Calculated properties

Formula	Space group	System	lab value	Functional	Result
Pb₂Fe₂OS₂F₂	I4/mmm	using the Ba₂Fe₂OS₂F₂ cell parameters	-	optB88-vdW	DOS near EF (about ±0.2 eV) 0.351 states/eV per atom; spin polarization near the Fermi level -82.53 %; highest spin moment of any atom 3.449 μB
Sc₂NiGa	P4/mmm	-	-	WC	DOS near EF (about ±0.2 eV) 0.637 states/eV per atom; mean carrier speed at the Fermi energy 3.660 10⁵ m/s
MgSe2	R-3m	+3.6% biaxial strain in the (0001) plane	-	AM05	volume per atom 26.2 A^3/atom
Cu2SiS3	Cmc21	-	-	DFT-LDA	volume per atom 16.7 A^3/atom
ZrAgIn	Cmcm	-	-	optB88-vdW	DOS near EF (about ±0.4 eV) 0.702 states/eV per atom
MgZnTe₂	P4̄m2	3/3 superlattice	-	r²SCAN	volume per atom 31.1 A^3/atom
ScBrCl₂	P1	-	-	DFT-LDA	highest Γ-point phonon frequency of the simulation cell 357.7 cm^-1
half-Heusler yttrium platinum antimonide	-	-	volume = 23.05 Å³/atom (diffraction)	DFT-LDA	volume per atom 22.6 A^3/atom